Calculations on Na₂VTeO₆ (No. 46) with r2SCAN meta-GGA yield a volume of 12.8 Å³ per atom.
Calculations on MnFe₂As₃ (No. 194) with r2SCAN meta-GGA yield a volume of 15.7 Å³ per atom.
Calculations on NiSeS (No. 198) with r²SCAN+rVV10 yield a volume of 16.6 Å³ per atom.
Experimentally, CrI2 (Cmc21) has a volume of 33.43 Å³/atom (diffraction). With r²SCAN+rVV10, we obtain for chromium(II) iodide (CrI₂) (No. 148) a volume of 31.9 Å³ per atom.